beta-bismuth monoiodide (space group C2/m) by r2SCAN+rVV10 => volume per atom 40.5 Å3/atom; vs observed: volume 39.78 Å³/atom (diffraction)
Sr2Ir3AuSn4 (space group P-4m2) by DFT (r2SCAN) => average Bader volume of Sr 18.9 Å³, average Bader volume of Ir 27.7 Å³, average Bader volume of Au 25.0 Å³, average Bader volume of Sn 21.0 Å³
IO6Sr2 (space group P4/mnc) by DFT (r2SCAN) => volume per atom 14.8 Å3/atom
Rh3Si2Y (space group P6/mmm) by DFT (r2SCAN) => n(Y 4d) per atom summed over filled states 1.9, barycentre of the filled part of the Y 4d band referenced to the Fermi energy -2.83 eV, n(Rh 4d) per atom summed over filled states 8.4, barycentre of the filled part of the Rh 4d band referenced to the Fermi energy -3.21 eV, n(Si 3p) per atom summed over filled states 2.7, barycentre of the filled part of the Si 3p band referenced to the Fermi energy -4.39 eV
Au5In4Sn (space group I4/m) by DFT (r2SCAN) => Au 5d projected DOS at the Fermi level (states/eV per Au atom) 0.069, In 5s projected DOS at the Fermi level (states/eV per In atom) 0.14, In 5p projected DOS at the Fermi level (states/eV per In atom) 0.35, Sn 5s projected DOS at the Fermi level (states/eV per Sn atom) 0.075, Sn 5p projected DOS at the Fermi level (states/eV per Sn atom) 0.60
FeIr2Pt (space group P2/m) by DFT (r2SCAN) => maximum spin moment within an atomic sphere 3.35 μB
In4LaRh2Sr (space group Amm2) by DFT (r2SCAN) => free-carrier plasma frequency 3.69 eV, vF,rms 5.43 ×10⁵ m/s, bulk resistivity × electron mean free path 20.7 ×10⁻¹⁶ Ω m², smallest principal plasma frequency 3.57 eV, maximum plasma energy ħω_p 3.92 eV, product of resistivity and electron mean free path along the most favourable axis 17.7 ×10⁻¹⁶ Ω m²
PuCBr (space group C2/m) by r2SCAN+rVV10 => absolute value of the spin moment μS at the Pu site (SOC included) 3.99 μB